Computed values

Compound & Space group & System & Method & Remark & Result & measured \\
\hline
NbAu2 & P6/mmm & +1% biaxial strain in the (0001) plane & r²SCAN & - & mean atomic volume 17 Å3/atom & unstrained NbAu2 (P6/mmm): volume 16.89 Å³/atom (diffraction) \\
Co1 Cu2 S4 Sn1 & Fmm2 & ε_[010] = -2%, uniaxial & MACE-MPA-0 (machine-learned potential) & - & mean atomic volume 19 Å3/atom & unstrained Co1 Cu2 S4 Sn1 (I-42m): volume 19.63 Å³/atom (diffraction) \\
Mo1 Re1 S4 & P$\bar{6}$m2 & - & rev-vdW-DF2 & - & mean atomic volume 18 Å3/atom & - \\
Mn1 Pt4 Ru5 & P4/mmm & - & r²SCAN & not the ground state; doubtful & DOS within ~0.2 eV of E$_{F}$ 1.256 states/eV per atom & - \\
Mo1 W5 & C2/m & under biaxial strain of +3.6% in the (100) plane, other dimensions fixed & r²SCAN & - & DOS within ~0.2 eV of E$_{F}$ 0.440 states/eV per atom; strain energy 86.24 meV/atom; half-trace of the in-plane stress tensor (compression negative) 22.55 GPa & - \\
Hg1 Mg3 S3 Se1 & Amm2 & using the Cd$_{3}$HgS$_{3}$Se cell parameters & PBEsol+U & - & hole effective mass (harmonic mean over directions) 0.424 m_0 & - \\
O4 Sc1 Ta1 & Cmmm & ε_[010] = +1%, uniaxial & rSCAN & - & mean atomic volume 12 Å3/atom & - \\
C6 N6 O3 & P2$_{1}$ & (001) biaxial strain, ε = +1.5% & r2SCAN+rVV10 & - & mean atomic volume 13 Å3/atom & - \\
Cd3 Se4 Te1 Zn2 & Imm2 & - & Stillinger-Weber (force field) & without LO-TO splitting & highest Γ-point phonon frequency 317 cm⁻¹ & - \\
As1 B4 Ga2 In2 P7 & P1 & P1 site ordering, fraction of unlike pairs = 26% & HSE06 & doubtful: a label or description may not fit the structure that was computed & calculated E$_{g}$ (direct) 0.985 eV; ΔE relative to the P1 ordered structure (32% unlike pairs) 11.58 meV/atom & - \\
C4 Mo1 Nb2 Ta1 & Cm & - & HSEsol & - & DOS within ~0.2 eV of E$_{F}$ 0.191 states/eV per atom & - \\
Si2 Y1 & C2/m & - & r²SCAN & - & mean atomic volume 20 Å3/atom & Si2 Y1 (P6/mmm): volume 17.71 Å³/atom (diffraction) \\
Al2 B6 Ga1 Ru6 & C2/m & - & GGA-PBEsol & - & mean distance d$_{avg}$ of the 6 nearest atoms from the Ru site 2.249 Å & - \\
TaSi3C2Ge2 & P-4m2 & - & r²SCAN & - & heat of formation 0.2 eV per atom & - \\
As2 Ga4 N1 P1 & C2 & - & r²SCAN & - & density ρ 5.221 g/cm³; mean nearest-neighbour distance 2.262 Å; cell parameter a 7.561 Å; b-axis length 21.08 Å; c 5.346 Å; lattice angle β of the conventional cell 135.0 degrees & - \\
TiAg & Pm-3m & - & HSE06 & - & heat of formation 0.1 eV per atom & TiAg (P4/nmm): formation enthalpy -3.199 kJ/mol, or -0.01658 eV/atom (powder, direct synthesis calorimetry) \\